First-principles data

compound & symmetry & case & method & remark & result & expt. \\
\hline
As5 B2 Ga2 In1 & #160 & at a pressure of 3 GPa & HISS+SOC & - & calculated smallest direct gap 0.504 eV & - \\
sodium monoxide & #136 & - & ωB97X & - & calculated smallest direct gap 7.010 eV & - \\
Cd1 Ge1 P1 Sb1 & #24 & - & HSE06 & - & calculated smallest direct gap 0.546 eV; hole effective mass mh* harmonically averaged over directions 0.106 m0 & - \\
P1 Rh1 Se1 & #198 & - & LDA & - & calculated smallest direct gap 1.491 eV & - \\
Pb1 Pt1 S6 Zr1 & #156 & in the unit cell of ZrSnPtS₆ & LDA & - & calculated smallest direct gap 0.834 eV & - \\
Ge1 Si3 & #63 & -2.25% biaxial (001) strain at constant perpendicular cell length & evGW@r²SCAN & - & calculated smallest direct gap 0.914 eV & - \\
InAl3N4 & Pm & -2% biaxial strain in the (010) plane & optB88-vdW & - & calculated smallest direct gap 2.498 eV & - \\
Mg2Zn3S3Te2 & R3m & +2% uniaxial strain along [1-100] & HLE17 & - & calculated smallest direct gap 1.364 eV & - \\
Br4 In1 K3 & #139 & +3.6% biaxial (001) strain at constant perpendicular cell length & DSH & - & calculated smallest direct gap 4.723 eV & - \\
zircon-type LuVO4 & I41/amd & +2.4% uniaxial strain along [001] & HSE06 & - & calculated smallest direct gap 4.402 eV & unstrained LuVO4 (I41/amd): band gap = 3.76 eV (optical absorption) \\
Pb2 S1 Te1 & #166 & - & HSE06 & - & calculated smallest direct gap 0.915 eV & - \\
In1 Na2 S3 Sc1 Se1 & #6 & - & HSE06 & - & calculated smallest direct gap 2.296 eV & - \\
Ge5 S1 Se4 & #12 & - & HSE06 & - & calculated smallest direct gap 0.167 eV & - \\
As4Se3 & Pnma & - & r²SCAN+D3(BJ) & - & calculated smallest direct gap 1.579 eV & - \\
stannite Cu₂CdGeTe₄ & - & - & evGW@r²SCAN & - & calculated smallest direct gap 0.374 eV & - \\
AlInO2Cl2 & Pmm2 & - & r²SCAN+D3(BJ) & - & calculated smallest direct gap 4.230 eV & - \\
Au1 Sc1 Te2 & #122 & - & SOGGA & - & calculated smallest direct gap 1.258 eV & - \\
B8 magnesium telluride & - & - & evGW0@r²SCAN & - & calculated smallest direct gap 3.365 eV & MgTe (F-43m): band gap = 3.5 eV (quoted in the Experimental column of Table 1) \\
Fr1 La1 S2 & #194 & in the unit cell of FrLuS₂ & HSEsol & - & calculated smallest direct gap 2.898 eV & - \\
Br5 Cs1 Mg1 Rb2 & #71 & under biaxial strain of +1.5% in the (100) plane & HSE06 & - & calculated smallest direct gap 4.967 eV & - \\
Be4 S5 Se3 Zn4 & #160 & - & HISS & - & calculated smallest direct gap 3.738 eV & - \\
orthorhombic tridymite (silicon(IV) oxide) & #20 & at a pressure of 3 GPa & HSE06 & - & calculated smallest direct gap 7.691 eV & SiO2 (P42/mnm) at ambient pressure: optical gap = 8.75 eV (single crystal, 290 K, optical absorption threshold) \\
Sr2AuO2Br & R-3m & - & BEEF-vdW & - & calculated smallest direct gap 2.871 eV & - \\
trigonal Se & P3121 & -1% biaxial strain in the (0001) plane & HSE06+D3(BJ) & - & calculated smallest direct gap 1.701 eV & unstrained Se (P3221): smallest direct gap = 1.95 eV (at an unstated temperature) \\
Bi1 Na3 S4 & #217 & in the unit cell of Na₃SbS₄ & HSE06 & - & calculated smallest direct gap 1.974 eV & - \\
Ba1 Ga2 S2 Se2 & #66 & in the unit cell of BaAl₂S₂Se₂ & PBEsol0 & - & calculated smallest direct gap 3.987 eV & - \\
Bi1 Ca2 O6 Sb1 & #12 & in the unit cell of Ca₂InSbO₆ & r2SCAN & - & calculated smallest direct gap 3.682 eV & - \\
Pt2IBr3 & P1 & - & HSE06 & - & calculated smallest direct gap 2.482 eV & - \\
titanium(IV) oxide-B & - & - & LDA & - & calculated smallest direct gap 3.016 eV & TiO2 (anatase, I41/amd): smallest direct gap = 3.5 eV \\
indium(II) sulfide & #166 & - & LDA & - & calculated smallest direct gap 0.647 eV & InS (orthorhombic, Pnnm): smallest direct gap = 2.58 eV (single crystal, 10 K, optical absorption) \\
SnGe3Si6 & I-4m2 & -3% uniaxial strain along [110], other dimensions held & PBE0 & - & calculated smallest direct gap 1.413 eV; E_strained − E_unstrained 9.141 meV/atom; longitudinal stress in uniaxial tension (+) or compression (−) -4.461 GPa & - \\
magnesium metavanadate & #12 & ε_[100] = -2.4%, uniaxial & GW (G0W0 from HSE06) & doubtful: a label or description may not fit the structure that was computed & calculated smallest direct gap 5.433 eV & - \\